Q: What does r²SCAN give for Sr3MgFe2O9 (space group P-3m1) (under biaxial strain of -4.5% in the (0001) plane, other dimensions fixed)?
A: The net magnetic moment is 0.0 μB/atom.

Q: What does r²SCAN give for GdInS2 (space group R-3m)?
A: The net magnetic moment is 1.8 μB/atom.

In the lab, USbSe (P4/nmm) shows a saturation moment per atom of 0.56 μB (5 K, spontaneous moment from easy-axis magnetisation).
Task: estimate the rVV10+SOC result for USbSe (space group P4/nmm).
Answer: net magnetic moment 0.7 μB/atom

Task: estimate the HSE06 result for GdOH (space group R-3m) (under biaxial strain of -1.5% in the (0001) plane).
Answer: net magnetic moment 2.3 μB/atom

Q: What does LDA give for CoCu2 (space group P-3m1) (+3% biaxial strain in the (0001) plane, other dimensions held)?
A: The net magnetic moment is 0.5 μB/atom.

Q: What does r²SCAN give for MnIn12 (space group Im-3)?
A: The net magnetic moment is 0.3 μB/atom.

Q: What does r²SCAN+SOC give for NbVPt6 (space group P4/mmm)?
A: The net magnetic moment is 0.3 μB/atom.

Task: estimate the WC result for MnAu4Mg3 (space group I4/mmm).
Answer: net magnetic moment 0.5 μB/atom

Q: What does r²SCAN give for Y4Co3Pt (space group P4/mmm)?
A: The net magnetic moment is 0.2 μB/atom.

Q: What does HSE06 give for MnFe4Pt3Co4 (space group Pmmm) (remark: doubtful: it relaxed to a cell whose proportions differ from the given one's by over 8%)?
A: The net magnetic moment is 2.1 μB/atom.

Task: estimate the r²SCAN+SOC result for HfCrRuAl (space group F-43m) (+0.8% biaxial strain in the (111) plane).
Answer: net magnetic moment 0.7 μB/atom

Task: estimate the rVV10+SOC result for PuOs2Ge2 (space group I4/mmm).
Answer: net magnetic moment 0.9 μB/atom

Task: estimate the r²SCAN result for VPtSSe3 (space group P3m1).
Answer: net magnetic moment 0.2 μB/atom

In experiments on unstrained MnNi6Al (alloy, Pm-3m), the saturation moment per atom is 0.4662 μB (vibrating sample magnetometer down to 4.2 K).
Q: What does MS1 give for MnNi6Al (space group P4/mmm) (in the unit cell of MnNi6In)?
A: The net magnetic moment is 0.9 μB/atom.

Q: What does r²SCAN+rVV10 give for NbRu2CoAl2 (space group Pmma)?
A: The net magnetic moment is 0.0 μB/atom.

Q: What does PBEsol+SOC give for Ti2WMn3 (space group P4/mmm)?
A: The net magnetic moment is 0.1 μB/atom.

In the lab, unstrained CrTe2 (P-3m1) shows a saturation moment per atom of 0.5667 μB.
Task: estimate the OFR2 result for CrTe2 (space group Pnnm) (under biaxial strain of -0.5% in the (001) plane) (remark: not the ground state).
Answer: net magnetic moment 0.0 μB/atom

Q: What does GGA-PBEsol give for Mn3AlTe6 (space group Pm) (at 4.5 GPa)?
A: The net magnetic moment is 0.9 μB/atom.

Q: What does r²SCAN give for Y2CoMnO6 (space group R-3) (remark: doubtful: the run may have ended in a false, metastable or unconverged electronic or spin state)?
A: The net magnetic moment is 0.0 μB/atom.

Task: estimate the PBEsol+SOC result for FeTe (space group Fm-3m) (on the lattice of GaTe).
Answer: net magnetic moment 1.7 μB/atom

Task: estimate the rev-vdW-DF2 result for Cr2NiAu (space group P4/mmm) (-1.2% [110] uniaxial strain).
Answer: net magnetic moment 0.0 μB/atom

Task: estimate the r²SCAN result for Li3UO4 (space group Cmmm).
Answer: net magnetic moment 0.1 μB/atom

Task: estimate the HSE06 result for MnRuRhGa (space group R3m) (at 12 GPa).
Answer: net magnetic moment 0.0 μB/atom

Q: What does r²SCAN give for Sr2CaRuO6 (space group I4/m)?
A: The net magnetic moment is 0.2 μB/atom.